DFT results

When intermetallic Ag₃AuAl₄ (space group I4mm, No. 107) is calculated with optB88-vdW, the calculated band gap is 0.00 eV. When NbVC (niobium vanadium carbide) (space group I4̄2d, No. 122) is calculated with PBEsol, the calculated band gap is 0.00 eV. We ran r²SCAN+SOC on CaZnAgIn (space group F-43m) and found that its calculated band gap is 0.00 eV. When MgHgZnS₃ (magnesium mercury zinc sulfide) (space group Imm2, No. 44) is calculated with HSE06, the calculated band gap is 2.28 eV. When TiPt2O6 (space group P-31m) (on the lattice of HfPt2O6) is calculated with PBEsol+DMFT, the calculated band gap is 1.34 eV. We ran LDA on TlGaSSe (space group C2/m) and found that its calculated band gap is 0.24 eV. We ran ωB97X on ordered Zr₀.₅Ti₀.₅S₃ (space group Pm, No. 6) and found that its calculated band gap is 6.10 eV. We ran HSE06 on Ge2 Si1 (space group Imm2, No. 44) (uniaxial [001] strain of -1.5%) and found that its calculated band gap is 0.84 eV. When O8 Pb1 Si2 Sn1 (space group Cmm2, No. 35) is calculated with DD-RSH-CAM, the calculated band gap is 3.52 eV. When ZrHgSe2 (space group R-3m) is calculated with LAK, the calculated band gap is 0.77 eV. We ran LDA on Hf1 S4 Se2 Zr2 (space group P3̄m1, No. 164) and found that its calculated band gap is 0.20 eV. When MgZrCo (space group Cmcm) (at 9 GPa) is calculated with HSE06, the calculated band gap is 0.00 eV. When C1 Ge3 (space group R3̄m, No. 166) (+1.6% biaxial strain parallel to (0001)) is calculated with HISS, the calculated band gap is 0.00 eV. When Hf6NiGa2 (space group P-62m) is calculated with HSE06, the calculated band gap is 0.00 eV. We ran HISS on α′-Ag₃In (uniaxial [111] strain of +1%) and found that its calculated band gap is 0.00 eV. Experiment gives unstrained NbSe2 (P63/mmc) a band gap of 0 eV (a metal, no gap). We ran HSE12s on 3R-NbSe2 (space group R3m) (+1% biaxial strain in the (0001) plane, other dimensions held) and found that its calculated band gap is 0.00 eV. We ran PBEsol on Cs1 Ge1 S2 Te1 (space group P1, No. 1) and found that its calculated band gap is 1.02 eV. We ran LDA on TaPt2SSe5 (space group P3m1) (at 3 GPa) and found that its calculated band gap is 0.00 eV. We ran SCAN+rVV10 on Ti₃MoSi₂ (titanium molybdenum silicide) (space group P3̄m1, No. 164) and found that its calculated band gap is 0.00 eV. We ran WC on intermetallic Hf₂ZrGa₃Al₆ (space group Fmmm, No. 69) and found that its calculated band gap is 0.00 eV. We ran evGW0@r²SCAN on Bi1 C4 O6 Sb1 (space group Cm, No. 8) and found that its calculated band gap is 4.30 eV. We ran LC-ωPBE on SrCaHf₂N₄ (strontium calcium hafnium nitride) (space group P4mm, No. 99) (+1.6% biaxial strain parallel to (001)) and found that its calculated band gap is 7.60 eV. When K₃Mg₂BiO₆ (potassium magnesium bismuth oxide) (space group C2/m, No. 12) is calculated with r²SCAN-L, the calculated band gap is 2.15 eV. We ran M06-2X on Ba2AgCuTe2F2 (space group P-4m2) (at 4 GPa) and found that its calculated band gap is 5.08 eV.